- Bi2Te2S in C2/m, #12: r²SCAN+rVV10 theoretical band gap 0.6 eV [experimental value: Bi2Te2S (R-3m): band gap = 0.22 eV (polycrystal, from the Seebeck coefficient against temperature)]
- ordered Hf0.75Zr0.25O2 in P-42m, #111, Zr_Hf[0] (site 1 of 2), pure-element reservoirs, 24-atom supercell: GGA-PBEsol defect formation energy 0.1 eV